Computed values

* BaCo₂O₄ (P2₁/m, #11): r2SCAN+U net magnetization 0.0 Bohr magnetons per atom
* (H3O)GeCl3 (R3): HSE06 hybrid DFT computed E_gap 4.0 eV
* fluorite-type BaF₂: r2SCAN meta-GGA ρ 4.90 g cm⁻³, energy relative to competing phases -1458 meV/atom, E_coh per atom 5.45 eV atom⁻¹ [experimental value: density 4.89 g/cm³ (undoped), cohesive energy 366.7 kcal/mol]
* LaCo₅P₃ (Cmcm, #63): r2SCAN meta-GGA volume 13 Å^3/atom
* Cu₆P₂S (I4/mmm, #139): GGA-PBEsol fully quasi-harmonic average linear thermal expansivity at 300 K using the PBEsol functional 21.4 10⁻⁶/K, degree of compensation of positive thermal expansion by NTE modes at T = 300 K, calculated with PBEsol 0.0 %
* calcite-type GaBO₃: r2SCAN meta-GGA ρ 4.98 g cm⁻³, energy relative to competing phases -28 meV/atom, E_coh per atom 5.85 eV atom⁻¹
* Sn2GeCl6 (P21/c): r2SCAN+rVV10 net magnetization 0.0 Bohr magnetons per atom
* KNaAl₂Se₄ (C2, #5): r2SCAN, of the electrons alone, at long wavelengths optical anisotropy Δn 0.188, optical index n 2.030
* CaSnSe₂ (R-3m, #166): r2SCAN meta-GGA volume 27 Å^3/atom
* RbNaZnTe₂ (C2/c, #15): r2SCAN+rVV10 ρ 4.11 g cm⁻³, energy relative to competing phases 35 meV/atom, E_coh per atom 2.65 eV atom⁻¹
* rocksalt YP (Fm-3m, #225): r2SCAN meta-GGA r2SCAN electron-phonon resistivity at 300 K in the lowest-resistivity direction 34.50 μΩ cm, ratio of the largest to the smallest principal resistivity calculated with r2SCAN 1, phonon-limited resistivity at 77 K from the Ziman formula (r2SCAN) 2.62 μΩ cm, phonon-limited (1/ρ)(dρ/dT) at T = 300 K from r2SCAN 0.41 % per K, Drude relaxation time at 300 K (r2SCAN) 49.6 fs, unscreened plasma frequency ω_p from the r²SCAN functional 1.69 eV
* Pr3InO (Pm-3m): r2SCAN meta-GGA ρ 7.28 g cm⁻³, energy relative to competing phases -78 meV/atom, density of states at the Fermi energy 0.45 per eV per atom
* LuScAu₂Ge₂ (P3m1, #156): r2SCAN meta-GGA ρ 10.89 g cm⁻³, energy relative to competing phases 2 meV/atom, E_coh per atom 4.63 eV atom⁻¹, density of states at the Fermi energy 0.12 per eV per atom
* ThAu₂Al₂ (I4/mmm, #139): r2SCAN meta-GGA volume 20 Å^3/atom
* Ba₃Pb₅S₈ (R3m, #160): r2SCAN meta-GGA formation enthalpy -1.3 eV atom⁻¹
* Ti2PoS3 (P-6m2), wavelength: 633, thickness: 10: r2SCAN meta-GGA minimum plasma frequency over polarization directions 0.82 eV, optical reflectivity at a wavelength of 633 nm 45 %, LSPR quality factor −ε′/ε″ (λ = 633 nm) 0.27, L* colour parameter 66, a* value 10, CIELAB yellow-blue coordinate b* -6
* C14 Laves phase Na₂Ba (P6₃/mmc, #194): PBEsol, Reuss's bound at 300 K B_R (300 K, PBEsol) 8.1 GPa
* Cs₂Ni(NO₃)₄ (P-1, #2): r2SCAN+U ρ 3.15 g cm⁻³, energy relative to competing phases -10 meV/atom
* Ir₄Zn₃Ge (Im-3m, #229): r2SCAN meta-GGA net magnetization 0.0 Bohr magnetons per atom
* ScHBr (R-3m): r2SCAN+rVV10 ρ 4.09 g cm⁻³, energy relative to competing phases -63 meV/atom, E_coh per atom 4.02 eV atom⁻¹, density of states at the Fermi energy 0.16 per eV per atom
* SrFeAsH (P4/nmm): r2SCAN meta-GGA ρ 5.05 g cm⁻³, energy relative to competing phases -6 meV/atom, E_coh per atom 3.62 eV atom⁻¹
* Ba₄Bi₄I₃ (I4/mmm, #139): optB86b-vdW computed E_gap 0.0 eV
* AlB2-type DyGa₂: r2SCAN meta-GGA volume 21 Å^3/atom [experimental value: volume 20.70 Å³/atom (diffraction)]
* MgGeSb₂ (P-4m2, #115): r2SCAN+rVV10 formation enthalpy -0.1 eV atom⁻¹
* CaBe₂N₂ (I4/mcm, #140): r2SCAN meta-GGA ρ 2.73 g cm⁻³, energy relative to competing phases -92 meV/atom, E_coh per atom 5.13 eV atom⁻¹
* HgTaS2 (P63/mmc): r2SCAN meta-GGA net magnetization 0.0 Bohr magnetons per atom
* tetragonal MnCuAs (P4/nmm): r2SCAN meta-GGA charge-current spin polarization P_j (majority spin positive) 0.0 %, min. plasma freq. over all directions 0.89 eV, plasma frequency maximized over polarization directions 2.54 eV, product of bulk resistivity and electron mean free path 51.2 10⁻¹⁶ Ω m², resistivity–mean free path product along the most favorable axis 36.6 10⁻¹⁶ Ω m², worst-axis ρλ product 256.2 10⁻¹⁶ Ω m²
* Li₂PbSn₂ (Cmmm, #65): r2SCAN meta-GGA fraction of incident solar radiation absorbed by a flat surface 18 %, LSPR quality factor −ε′/ε″ (λ = 300 nm) 0.70, optical reflectivity at a wavelength of 300 nm 51 %, light transmittance τ_v of a layer of thickness 10 nm under daylight illumination 23 %
* ordered PtGa₀.₅Al₁.₅(111) slab (Pn-3m, #224): PET-MAD, on structures that it relaxed and DFT didn't (remark: on (111), nearest to Al) activation energy for dissociative chemisorption of H₂(g) (ML potential energies and geometries) 0.56 eV, energy of the H₂ dissociation transition state, optimised and evaluated with a machine-learned interatomic potential 0.56 eV
* Ti₃NiN (I4/mcm, #140): r2SCAN+rVV10 formation enthalpy -1.0 eV atom⁻¹
* KTlTe₃ (C2/c, #15): HSE06 hybrid DFT computed E_gap 1.2 eV
* Zn₄AsTe₂Br (I-4, #82): the Wannier-Mott model (on r2SCAN's masses and permittivity) a_exc (Wannier-Mott) 40.3 Å, exciton binding energy E_b (Wannier–Mott model) 0.025 eV